CaNi2Si (P63/mmc): theory against experiment

Volume: calculated: SevenNet-l3i5 (machine-learned potential) 16.83 Å³/atom; DFT-PBE 17.09 Å³/atom; DFT (LDA) 15.82 Å³/atom; PET-OMat-S (machine-learned potential) 16.85 Å³/atom; DFT (r2SCAN) 16.72 Å³/atom; AM05 16.42 Å³/atom; r²SCAN+rVV10 16.53 Å³/atom; SCAN 16.56 Å³/atom; r²SCAN-L 16.75 Å³/atom; DFT-PBEsol 16.42 Å³/atom | lab: 17.16 Å³/atom (diffraction)
Lattice constant c: calculated: DFT (r2SCAN) 9.829 Å; DFT-PBEsol 9.726 Å | lab: 9.886 Å
Lattice constant a: calculated: DFT-PBEsol 3.949 Å; DFT (r2SCAN) 3.963 Å | lab: 4.004 Å